formula & space group & case & theory & remark & average volume per atom [Å3/atom] & lab value \\
\hline
In$_3$Ag & #164 & - & AM05 & - & 23 & - \\
HgBe$_3$Te$_4$ & #215 & - & PBEsol & - & 25 & - \\
MoTaC$_2$ & #187 & - & SevenNet-l3i5 (machine-learned potential) & - & 11 & - \\
tetragonal lead titanium oxide & #99 & - & PW91+SOC & doubtful: it relaxed to a cell whose proportions differ from the given one's by over 8% & 14 & volume 12.68 Å³/atom (298 K, diffraction) \\
wurtzite indium(III) nitride & - & at 5 GPa & MACE-MPA-0 (machine-learned potential) & - & 16 & InN (P63mc) at ambient pressure: volume 15.39 Å³/atom (diffraction) \\
CsCl-type CdSc & - & - & PBEsol & - & 21 & - \\
L12 Zn$_3$Ti & #221 & - & PET-OMAD-S (machine-learned potential) & - & 14 & volume 15.20 Å³/atom (diffraction) \\
Ca$_2$AsI & #166 & - & PBEsol+D3 & - & 29 & volume 31.10 Å³/atom (diffraction) \\
ScAuO2 & P63/mmc & - & PBEsol & - & 14 & - \\
antifluorite dilithium telluride & - & at 3 GPa & PBEsol & - & 20 & Li2Te (Fm-3m) at ambient pressure: volume 22.93 Å³/atom (diffraction) \\
rhombohedral elemental bismuth & - & at 2 GPa & LDA & - & 32 & Bi (R-3m) at ambient pressure: volume 35.39 Å³/atom (diffraction) \\
Au2S & Pn-3m & - & PW91 & - & 26 & volume 21.09 Å³/atom (diffraction) \\
D022 TaAl3 & I4/mmm & at 3 GPa & r²SCAN & - & 15 & TaAl3 (I4/mmm) at ambient pressure: volume 15.75 Å³/atom (293 K, diffraction) \\
antifluorite dipotassium telluride & - & - & revTPSS & - & 47 & volume 45.15 Å³/atom (diffraction) \\
zinc-blende gallium(III) arsenide & #216 & at 1.5 GPa & bond-order (force field) & - & 22 & GaAs (F-43m) at ambient pressure: volume 22.59 Å³/atom (diffraction) \\
LiBC & P63/mmc & - & PET-MAD-S 1.6 (machine-learned potential) & - & 8 & - \\